DFT results

* monoclinic LiAuO2 (No. 12): r2SCAN cell volume per atom 11 A^3/atom
* trigonal K2LiCoCl6 (No. 164): r2SCAN+rVV10 net magnetization 0.0 μB/atom
* Ta3B2 (P4/mbm): PBEsol, at 300 K with vibrations V(300 K) from PBEsol including phonons 12.47 A^3/atom
* trigonal LiCoNbSe4 (No. 156): anisotropic Eliashberg theory in PBEsol superconducting transition temperature from anisotropic Eliashberg theory 7.9 K
* NbBe5 (P6/mmm): PBE net magnetization 0.0 μB/atom
* orthorhombic MoTc3Al2B4 (No. 38): LDA attenuation length at a wavelength of 30.4 nm from time-dependent DFT 15.9 nm, attenuation length at a wavelength of 58.4 nm from time-dependent DFT 7.4 nm, R(30.4 nm) from TDDFT 0.69 %, R(58.4 nm) from TDDFT 33.9 %
* rhombohedral PbTa2Se4 (No. 160): r2SCAN mass density 8.79 g/cm³, energy above the convex hull of competing phases 21 meV per atom, E_coh 4.96 eV per atom, DOS at EF 0.60 per eV per atom
* orthorhombic Na3Sc(BO3)2 (No. 58): r2SCAN cell volume per atom 12 A^3/atom [measured: Na3Sc(BO3)2 (P21/c): volume 11.13 Å³/atom (153 K, diffraction)]
* LiZr2S4 (Fd-3m): r2SCAN frequency shift per unit pressure of the highest Gamma-point phonon 17.45 cm⁻¹ per GPa, −∂ln ω/∂ln V of the highest-frequency phonon at Γ 2.91, dω/dP of the highest Raman-active mode 17.45 cm⁻¹ per GPa, γ_min for Γ-point modes with ω > 50 cm⁻¹ -0.22, B (hydrostatic compression) 61 GPa, ω_max(Γ) without LO-TO splitting 364 cm⁻¹
* orthorhombic K2NiTe (No. 63): r2SCAN+rVV10 cell volume per atom 30 A^3/atom
* trigonal Li6Ca5In4Cl20 (No. 147): r2SCAN+rVV10 formation energy -2.1 eV per atom
* rhombohedral K2LiAlH3F3 (No. 166): HSE06 computed minimum vertical gap between the valence and conduction bands 4.93 eV
* MgPH (C2): HSE06 computed energy band gap 2.9 eV
* Dy2Rh2CdBi2 (P-4m2): PBEsol formation energy -0.5 eV per atom
* monoclinic ordered Na0.5Li1.5ZnCl4 (No. 11): a symmetry test for piezoelectricity (e31,f²/ε)_max 0.0 GPa, dh 0.0 pC/N, maximum shear piezoelectric coefficient 0.0 pC/N, maximum thickness-shear mode (TSM) coupling k² 0.0 %
* tetragonal Sr7Tl6I2 (No. 139), wavelength: 633, thickness: 10: r2SCAN+rVV10 lowest plasma energy ħω_p over all polarisations 0.71 eV, 633 nm reflectivity 61 %, quasi-static Q_LSPR (−ε1/ε2) at 633 nm 0.83, CIE L* 76, a* value 9, color coordinate b* 3
* orthorhombic SrPb2F6 (No. 71): HSE06 cell volume per atom 17 A^3/atom
* tetragonal ZrOS (P4/nmm): r2SCAN (remark: without LO-TO splitting) highest phonon wavenumber at q = 0 (without LO–TO splitting) 571 cm⁻¹
* tetragonal TbSc4S5 (No. 87): r2SCAN logarithmic average phonon frequency ω_log in r2SCAN 13.7 meV, clean-limit London penetration depth (r2SCAN) 45 nm, ξ_clean (r²SCAN) 50 nm, superconducting gap variation over the Fermi surface (r2SCAN) 56 %, r2SCAN product λ⟨ω²⟩ of EPC constant and mean square phonon frequency 299 meV²
* tetragonal BaCu2Ge2 (No. 139): PBEsol net magnetization 0.0 μB/atom
* monoclinic Sc(SCN)S (No. 11): LDA net magnetization 0.0 μB/atom
* rhombohedral LiMg2In2 (No. 166): r2SCAN+rVV10 net magnetization 0.0 μB/atom
* tetragonal RbCuSe (No. 129): r2SCAN mass density 5.08 g/cm³, energy above the convex hull of competing phases 140 meV per atom, E_coh 3.08 eV per atom
* trigonal Pt2GaAl2 (No. 164), pair: Al Ga: PET-MAD, in a cluster expansion on structures that the potential relaxed and DFT didn't E_ord (MLIP-CE) -17 meV per atom
* CsNa2BP2 (I4/mmm): r2SCAN pressure coefficient of the mean refractive index 18.92 10⁻³ per GPa, largest stress-optical coefficient 61.46 per TPa, largest longitudinal-mode acousto-optic figure of merit 38.9 10⁻¹⁵ s³/kg, largest Brillouin scattering figure of merit n⁷p²/ρv 1212.2 10⁻⁹ m² s/kg
* CsGe2I5 (Cmm2): vdW-DF-cx formation energy -0.6 eV per atom
* orthorhombic NaBiO3 (No. 62): r2SCAN shear modulus 69 GPa, modulus of elasticity 169 GPa
* monoclinic CaTaO3(OH) (No. 7): r2SCAN max. k_t² 12.6 %, highest longitudinal piezoelectric charge constant 14.2 pC/N, maximum longitudinal piezoelectric constant e33 1.80 C/m², highest e31,f of a substrate-clamped film 1.38 C/m², highest longitudinal piezoelectric g constant 86.2 mV m/N, (e31,f²/ε)_max 11.3 GPa
* triclinic Li2SeCl6 (No. 1), gap: HSE06, wavelength: 589, thickness: 500: an independent-particle absorption spectrum (r2SCAN+rVV10, shifted to HSE06's gap) computed absorption onset offset E_onset − Eg 0.15 eV, spread of the absorption onset energy E_onset between polarisations 0.10 eV, α(589 nm) 0.00 per μm, photovoltaic efficiency limit for an absorber thickness of 500 nm 0.7 %, refractive index n (λ = 589 nm) 2.28, birefringence (λ = 589 nm) 0.057
* perovskite-type YRh3B: r2SCAN mass density 9.32 g/cm³, energy above the convex hull of competing phases -52 meV per atom, E_coh 6.15 eV per atom, DOS at EF 0.60 per eV per atom
* tetragonal Ca2MgTl3 (No. 123), wavelength: 300, thickness: 10: PBEsol lowest plasma energy ħω_p over all polarisations 5.98 eV, 300 nm reflectivity 59 %, quasi-static Q_LSPR (−ε1/ε2) at 300 nm 0.95, CIE L* 80, a* value 15, color coordinate b* -3
* orthorhombic MgIrGe (No. 62): r2SCAN cell volume per atom 16 A^3/atom